{"formula": "(010) Cu2ZnSiS3Se surface", "sg": "Cm, no. 8", "case": "7.4 Å thick layer", "xc": "r²SCAN", "ionization potential [eV]": 5.76}
{"formula": "(010) Hg2Zn2S3Se surface", "sg": "Cm, no. 8", "case": "8.0 Å thick layer", "xc": "WC", "ionization potential [eV]": 5.72}
{"formula": "Pb3CdSnTe5", "sg": "Cm", "case": "(010) surface, 4.5 Å film", "xc": "r²SCAN", "ionization potential [eV]": 5.11}
{"formula": "(001) LiPoO2Br surface", "sg": "P2_1/m, no. 11", "case": "7.2 Å thick layer", "xc": "HISS", "ionization potential [eV]": 6.90}
{"formula": "(010) AgZnGaS3 surface", "sg": "Cm, no. 8", "case": "5.7 Å thick layer", "xc": "LDA", "ionization potential [eV]": 6.03}
{"formula": "(11-20) SrAlSiH surface", "sg": "P3m1, no. 156", "case": "4.2 Å thick layer", "xc": "HSEsol", "ionization potential [eV]": 4.00}
{"formula": "Ti2VO4", "sg": "Fdd2", "case": "(100) surface, 4.7 Å film", "xc": "HSE06", "remark": "doubtful", "ionization potential [eV]": 3.88}
{"formula": "GaGeSe", "sg": "R-3m", "case": "sheet, 2 layers", "xc": "r2SCAN+rVV10", "ionization potential [eV]": 5.17}
{"formula": "(100) SrTiNiAs2 surface", "sg": "I-4m2, no. 119", "case": "3.9 Å thick layer", "xc": "HSEsol", "ionization potential [eV]": 4.35}
{"formula": "(11-20) CdInPS surface", "sg": "R3m, no. 160", "case": "8.3 Å thick layer", "xc": "r²SCAN", "ionization potential [eV]": 5.87}
{"formula": "(100) Rb2MgCl2I2 surface", "sg": "I4/mmm, no. 139", "case": "7.6 Å thick layer", "xc": "HISS+SOC", "ionization potential [eV]": 5.98}
{"formula": "(010) In4GaPAs4 surface", "sg": "Cm, no. 8", "case": "6.3 Å thick layer", "xc": "PBEsol", "ionization potential [eV]": 5.00}
{"formula": "(110) Ba2Hf3O8 surface", "sg": "C2/m, no. 12", "case": "5.7 Å thick layer", "xc": "r²SCAN", "ionization potential [eV]": 5.10}
{"formula": "(100) ordered In0.4Al0.6N surface", "sg": "C2, no. 5", "case": "10.9 Å thick layer", "xc": "HSE06", "ionization potential [eV]": 4.46}
{"formula": "Ge2PtS2Te2", "case": "2D sheet", "xc": "r2SCAN+D3(BJ)-ATM", "ionization potential [eV]": 6.09}
{"formula": "(100) CdHgSSe surface", "sg": "Pmn2_1, no. 31", "case": "6.3 Å thick layer", "xc": "r²SCAN", "ionization potential [eV]": 6.04}
{"formula": "(010) IrAsTe surface", "sg": "Pca2_1, no. 29", "case": "18.5 Å thick layer", "xc": "r2SCAN+D3(BJ)", "ionization potential [eV]": 5.10}
{"formula": "K4AgCl5", "sg": "I4", "case": "(100) surface, 9.5 Å film", "xc": "r2SCAN+D4", "ionization potential [eV]": 5.40}
{"formula": "AGS (AgGaS2)", "sg": "Pmn2_1, no. 31", "case": "(010) surface plane, 15.8 Å thick layer", "xc": "r2SCAN+D3(BJ)", "ionization potential [eV]": 5.25}
{"formula": "(11-20) ordered CdS0.4Se0.6 surface", "sg": "R3m, no. 160", "case": "8.5 Å thick layer", "xc": "BLYP", "ionization potential [eV]": 5.55}
{"formula": "(010) SnZnO2 surface", "sg": "Pm, no. 6", "case": "11.9 Å thick layer", "xc": "vdW-DF2", "ionization potential [eV]": 4.76}
{"formula": "SrYCuS3", "sg": "P21/m", "case": "(010) surface, 7.7 Å film", "xc": "HSE06", "ionization potential [eV]": 5.47}
{"formula": "tin(II) chloride (SnCl2)", "sg": "C2/m, no. 12", "case": "2D sheet, layer count 2", "observed": "SnCl2 (Pnma): ionisation energy = 6.6 eV (film, UPS)", "xc": "HSE12", "remark": "doubtful: the cells may differ in a second way, such as a distortion that only some of them made, so their differences needn't come from the stated change", "ionization potential [eV]": 7.03}
{"formula": "RbHgTlCl6", "sg": "P312", "case": "(11-20) surface, 3.4 Å film", "xc": "HSE06", "ionization potential [eV]": 8.14}